{"compound": "Be1 Hg2 Se1 Te2", "space_group": "#119", "method": "GGA-PBE", "density [g/cm³]": 6.924, "mean distance to the nearest neighbour [Å]": 2.612, "lattice constant a [Å]": 4.320, "lattice constant c [Å]": 19.13, "mean distance from the Be site to its 4 nearest neighbours [Å]": 2.518}
{"compound": "Fe1 O3 S1 Sc2", "space_group": "#187", "system": "collinear AFM, moments changing sign from one (0001) plane to the next", "method": "GGA-PBEsol", "density [g/cm³]": 3.751, "mean distance to the nearest neighbour [Å]": 2.079}
{"compound": "Cu2 O2 Pb1", "space_group": "#15", "method": "r²SCAN", "density [g/cm³]": 8.071, "mean distance to the nearest neighbour [Å]": 1.935, "lattice constant a [Å]": 8.147, "lattice constant b [Å]": 8.341, "lattice constant c [Å]": 6.006, "β of the conventional cell [°]": 132.4, "lab value": "a = 8.223, b = 8.289, c = 6.015 Å (diffraction, on the paper's own axes)"}
{"compound": "In3PSb2", "space_group": "P3m1", "method": "GGA-PBEsol", "density [g/cm³]": 5.452, "mean distance to the nearest neighbour [Å]": 2.682, "lattice constant a [Å]": 4.458, "lattice constant c [Å]": 10.95, "mean distance from the In site to its 4 nearest neighbours [Å]": 2.736}
{"compound": "perovskite KTaO3", "method": "GGA-PBEsol", "density [g/cm³]": 7.006, "mean distance to the nearest neighbour [Å]": 2.160, "lattice constant a [Å]": 3.990, "mean distance from the K site to its 3 nearest neighbours [Å]": 2.822, "lab value": "density = 6.97 g/cm³ (perovskite), a = 3.989 Å (cubic perovskite)"}
{"compound": "O8 Si3 Ti1", "space_group": "#166", "system": "R-3m-ordered, unlike-pair fraction 50%", "method": "GGA-PBEsol", "density [g/cm³]": 1.918, "mean distance to the nearest neighbour [Å]": 1.630, "lattice constant a [Å]": 5.381, "lattice constant c [Å]": 53.89}
{"compound": "zinc-blende GaP", "space_group": "#216", "method": "r²SCAN", "density [g/cm³]": 4.131, "mean distance to the nearest neighbour [Å]": 2.360, "lattice constant a [Å]": 5.450, "mean distance from the Ga site to its 4 nearest neighbours [Å]": 2.360, "lab value": "density = 4.13 g/cm³ (zincblende, 300 K), a = 5.451 Å (zincblende, 298 K)"}
{"compound": "Ge1 S2", "space_group": "#136", "method": "GGA-PBE", "density [g/cm³]": 3.631, "mean distance to the nearest neighbour [Å]": 2.350, "lattice constant a [Å]": 6.008, "lattice constant c [Å]": 3.465, "mean distance from the S site to its 3 nearest neighbours [Å]": 2.454, "lab value": "Ge1 S2 (orthorhombic, Fdd2): density = 3.01 g/cm³"}
{"compound": "Sr2ZnMoO6", "space_group": "Fm-3m", "system": "+2.25% biaxial strain in the (110) plane", "method": "GGA-PBEsol", "density [g/cm³]": 5.652, "mean distance to the nearest neighbour [Å]": 2.096, "shortest distance from O to its first shell of neighbours [Å]": 1.910, "longest distance from O to its first shell of neighbours [Å]": 2.119, "strain normal to the (110) plane [%]": -1.785}
{"compound": "B4 Fe2 Mo1", "space_group": "#71", "method": "GGA-PBE", "density [g/cm³]": 7.173, "mean distance to the nearest neighbour [Å]": 1.945, "lattice constant a [Å]": 2.984, "lattice constant b [Å]": 3.092, "lattice constant c [Å]": 12.59, "mean distance from the Fe site to its 7 nearest neighbours [Å]": 2.137, "lab value": "a = 2.984, b = 3.128, c = 12.7 Å (diffraction, on the paper's own axes)"}
{"compound": "Pb7S4Se3", "space_group": "R-3m", "system": "R-3m order with 14% unlike pairs", "method": "GGA-PBE", "density [g/cm³]": 7.619, "mean distance to the nearest neighbour [Å]": 3.040, "lattice constant a [Å]": 4.307, "lattice constant c [Å]": 73.88}
{"compound": "Cd1 P2 Si1", "space_group": "#160", "method": "rev-vdW-DF2", "density [g/cm³]": 3.801, "mean distance to the nearest neighbour [Å]": 2.307, "lattice constant a [Å]": 3.942, "lattice constant c [Å]": 19.72, "mean distance from the Cd site to its 3 nearest neighbours [Å]": 2.470, "lab value": "Cd1 P2 Si1 (chalcopyrite, I-42d): density = 4 g/cm³"}